Computed values

Crystal; Space group; Case; Functional; Remark; Calculated energy gap [eV]; experiment
Mg3ZnO4; Pmm2; -1.5% biaxial strain in the (001) plane; PBEsol; -; 1.80; -
Cu2CoSiS4; I-42m; -; rMS-RPBEl; not the ground state; 0.27; -
NaPN2; Fd-3m; -; MN12-SX; -; 1.25; -
YHfP2; R-3m; -; HSE06; -; 0.00; -
Cd5Se3Te2; Imm2; -; HSE06; -; 1.30; CdSe0.6Te0.4 (hexagonal, P63mc): band gap 1.55 eV (film, optical absorption)
rutile germania; P4_2/mnm; -1% uniaxial strain along [001]; GW (G0W0 from HSE06); -; 4.90; unstrained GeO2 (rutile, P42/mnm): band gap 4.68 eV
SrAgAsO4; Cmcm; -; DD-RSH-CAM; -; 5.11; -
TeSO6; R-3; on the lattice of TeSeO6; DD-RSH-CAM; -; 2.97; -
In3Al2P2Sb3; R3m; +3% biaxial strain in the (0001) plane; HSE06; -; 0.30; -
lithium aluminum oxide; R-3m; -; DD-RSH-CAM; -; 7.65; -
CsSbO2; C2/c; -; DD-RSH-CAM; -; 4.49; -
Y3AlN; Pm-3m; -; v2-sregTM; -; 0.00; -
ZrSn3Se8; P2/m; on the lattice of VSn3Se8; HSE06+D3(BJ); doubtful: it relaxed to a cell whose proportions differ from the given one's by over 8%; 0.00; -
WNb2S2Se4; P3m1; -; HSE06; -; 0.00; -
SrPdAl3; I4mm; +3.38% shear strain between [001] and [110]; HISS; -; 0.00; -
germanium ditelluride; Pbcn; +6.75% shear strain between [100] and [001]; PBEsol; -; 0.00; GeTe2 (phase not stated): optical gap 0.81 eV (film, annealed at 160 °C, partly crystallised, Tauc plot)
CdAg; P4/nmm; on the lattice of AuAg; HSEsol; -; 0.00; unstrained CdAg (Pm-3m): band gap 0 eV (metallic, no gap)
Sr3SnO4; Amm2; -; HSE06; -; 2.83; -
NaCdPS4; I-4; -; r²SCAN; -; 3.29; -
HgCu4; I4/m; -; SG4; -; 0.00; -
TiSnS3Se; C2/m; -; LDA; -; 0.00; -
CaSrF2; R-3m; -; vdW-DF3-opt1; -; 0.00; -
ZrWS4; P2/m; -; HSE06+D3(BJ); -; 0.00; -
K2Na2PbO4; C2/m; -; HSE06; -; 2.30; -